Computed values

Within r2SCAN, Zn2SeS in P-4m2 is found to have a m_e* of 0.17 m_0. Rb2Zn10P3I13 in Cm was studied in r2SCAN+rVV10, where its calculated density equals 4.64 g/cm³, its formation energy with respect to competing phases equals 10 meV per atom and its cohesive energy of the solid equals 2.43 eV/atom. HgSbS3 in P-1 was studied in r2SCAN+rVV10, where its formation enthalpy equals -0.20 eV/atom. Sr3PbS4 in I4/mmm was studied in r2SCAN, where its m_e* equals 0.29 m_0. Within r2SCAN, CdSnSiO5 in C2/c is found to have a high-frequency dielectric constant ε_∞ (r2SCAN) of 3.44. Within r2SCAN+U, La2ZnCoO6 in R-3 is found to have an atomic volume of 11.6 Å³ per atom. KAlSn in P63/mmc (temperature: 300, grain: 50) was studied in Boltzmann equation in PET-MAD, on a structure that the potential relaxed and DFT didn't, where its coherence fraction κ_C/κ_L at 300 K (MLIP, BTE) equals 1 %, its 4-phonon scattering normalised by total scattering for heat-transporting modes at 300 K (phonon Boltzmann equation, MLFF) equals 20 %, its MFP below which phonons contribute 50% of κ_lat at 300 K (ML potential, BTE) equals 35.1 nm and its orientationally averaged lattice thermal conductivity κ_lat with grain-boundary scattering (d = 50 nm, T = 300 K, ML potential, BTE) equals 2.56 W/(m·K). ZrCuSiAs-type LaZnAsO in P4/nmm was studied in r2SCAN+rVV10, where its net magnetization equals 0.00 Bohr magnetons per atom. Ag3GeS3Cl in P2_1 was studied in r2SCAN+rVV10, where its calculated band-gap energy equals 1.45 eV. Within r2SCAN, Th2O2NF in Pmmn is found to have a calculated density of 9.53 g/cm³, a formation energy with respect to competing phases of 34 meV per atom and a cohesive energy of the solid of 7.50 eV/atom. Within r2SCAN, Ca4OI6 in P6_3mc is found to have a formation enthalpy of -2.03 eV/atom. LiSn in Pm-3m was studied in r2SCAN, where its net magnetization equals 0.00 Bohr magnetons per atom. TiNbSbO6 in C2 was studied in HSE06, where its calculated band-gap energy equals 3.33 eV. germanium monotelluride (GeTe) in Pnma was studied in HSE06, where its calculated minimum vertical gap between the valence and conduction bands equals 0.79 eV. As measured, Cs2SnGeBr6 (alloy, Pm-3m) has a band gap of 1.9 eV (diffuse reflectance). Within r2SCAN, Cs2SnGeBr6 in P2_1/m is found to have a calculated minimum vertical gap between the valence and conduction bands of 3.68 eV. RbAc2CuTeSe3 in Cmcm was studied in r2SCAN, where its atomic volume equals 33.9 Å³ per atom. NiSiSe in Pca2_1 was studied in r2SCAN, where its formation enthalpy equals -0.33 eV/atom. TlHg2InTe4 in I-42m was studied in r2SCAN+rVV10, where its formation enthalpy equals -0.20 eV/atom. Within DD-RSH-CAM with spin-orbit coupling, BaGa2Se4 in Cccm is found to have a calculated band-gap energy of 3.29 eV. Within HSE06, CsTa(BO3)2 in R-3m is found to have a formation enthalpy of -2.66 eV/atom. Ag2ZnTeI2 in P3m1 (carriers: electrons) was studied in PBEsol, with HSE06's band energies, where its percentage of n-type resistivity due to acoustic-phonon scattering, rounded to the nearest 5% equals 0.0 % and its m*_DOS (electrons, HSE06 bands) equals 0.16 m_0. Within PBEsol, quasi-harmonic to first order, D024 TiPt3 is found to have an average linear thermal expansion coefficient at 300 K (PBEsol) of 8.6 ppm/°C, a linear thermal expansivity α averaged from 300 K to 1000 K using the PBEsol functional of 8.8 ppm/°C, a mode-averaged Grüneisen parameter at 300 K calculated with the PBEsol functional of 2.50 and a thermal pressure coefficient αK_T at 300 K (PBEsol) of 6.74 MPa/K. Within PBEsol, Zr2Pd in I4/mcm (wavelength: 633, thickness: 10) is found to have a CIELAB chroma C*_ab of 6, a solar absorptance of a flat surface of 34 %, a T_vis (daylight, 10 nm thick film) of 23 %, a photon-energy span of the hyperbolic band of 0.00 eV, a 633 nm reflectivity contrast between light polarizations of 6 points and a spectrally averaged (400–700 nm) volume-normalised absorption of a small nanosphere in water of 15.6 μm² per μm³. LuGe3 in Cmcm was studied in LDA, where its formation enthalpy equals -0.49 eV/atom.